Simulation summary

RbP3O8 in P-3 by DFT-r2SCAN -> mean atomic volume 13 A^3/atom
Sr₂NiO₄H₂ in No. 63 by a learned potential, on a structure that the potential relaxed and DFT didn't -> volume of the MLFF-optimized structure without DFT optimization 11.74 A^3/atom, MLFF formation energy E_form of the MLFF-optimised structure without DFT re-optimisation -1.992 eV/atom, energy relative to competing phases from a machine-learning potential, on a geometry optimized with the potential but not with DFT 121 meV per atom
U₆Co₉B₄ in No. 191 by DFT-r2SCAN -> largest local moment 1.60 μB, μ_0M 0.21 T, abs((N_↑ − N_↓)/(N_↑ + N_↓)) at E_F 39 %, ferromagnetic stabilization energy relative to the lowest competing magnetic order -30 meV per magnetic atom
TlAu₃I₄ in No. 2 by r²SCAN+rVV10 -> net magnetic moment μ 0.0 μB/atom
Sr₃GeH₂ in No. 63 by r²SCANh -> computed direct gap E_g^dir 0.99 eV, density ρ 3.67 g/cm3, energy above the convex hull of competing phases 49 meV per atom
Cs2AlH2(BH4) in Cmcm, gap: HSE06, wavelength: 589, thickness: 500 by r²SCAN with independent particles and HSE06's gap, at long wavelengths -> zero-frequency IPA refractive index n(0) 1.92, IPA birefringence Δn(0) in the static limit 0.505
Fe₄HfN₅ in No. 156 by DFT-r2SCAN -> computed E_gap 0.0 eV
RbBiO₂ in No. 15 by r²SCAN+U -> formation enthalpy -1.5 eV/atom
Na₂CuSbS₄ in No. 121 by DFT-r2SCAN -> mean atomic volume 24 A^3/atom
KCuP₂S₆ in No. 1 by DD-r²SCANH with spin-orbit coupling -> DD-r2SCANH minimum direct gap minus fundamental gap 0.04 eV
NbSeCl in No. 186 by r²SCAN+rVV10 -> net magnetic moment μ 0.0 μB/atom
Li2Pd in P6/mmm by DFT-PBE -> mean atomic volume 14 A^3/atom; vs experiment: volume 14.02 Å³/atom (diffraction)
Sr₂Sb₂O₂Se₃ in No. 12 by DFT-r2SCAN -> computed direct gap E_g^dir 1.02 eV; vs experiment: Sr2Sb2O2Se3 (P21/c): band gap 1.72 eV (powder, diffuse reflectance)
Na3(BF4)I2 in P-421m by DFT-PBE -> formation enthalpy -2.3 eV/atom
RhI₂F in No. 71 by the learned potential PET-MAD, at its own relaxed structure and not DFT's -> relaxed volume (MLIP only) 27.12 A^3/atom, formation energy from geometry optimization with a machine learning interatomic potential alone -0.753 eV/atom, distance to the convex hull for the structure optimised solely with a machine-learnt potential 95 meV per atom
NiPd₂Te₂ in No. 115 by DFT-r2SCAN -> rigidity modulus 12 GPa, elastic modulus 35 GPa
LiTaS₃ in No. 12, spin-restricted by DFT-r2SCAN -> density ρ 4.64 g/cm3, cohesive energy (E_coh) 4.88 eV/atom
CaHf₂N₂Se₂ in No. 166 by DFT-PBE -> net magnetic moment μ 0.0 μB/atom
BaMgSi in I41md by DFT-r2SCAN -> mean atomic volume 30 A^3/atom; vs experiment: BaMgSi (P4/nmm): volume 27.88 Å³/atom (diffraction)
Ni₃P₄S₂ in No. 14 by DFT-r2SCAN -> density ρ 4.27 g/cm3, energy above the convex hull of competing phases 14 meV per atom, cohesive energy (E_coh) 4.15 eV/atom
Li₃AlN₂ in No. 122 by DFT-r2SCAN -> rigidity modulus 103 GPa, elastic modulus 237 GPa
TaO(AsO4) in P4/n by DFT-r2SCAN -> density ρ 6.43 g/cm3, energy above the convex hull of competing phases 6 meV per atom, cohesive energy (E_coh) 5.79 eV/atom
Rb2MgO2 in Ibam by DFT-HSE06 -> computed direct gap E_g^dir 4.53 eV
La(SeO₄)Br in No. 12 by DD-RSH-CAM with spin-orbit coupling -> computed E_gap 5.5 eV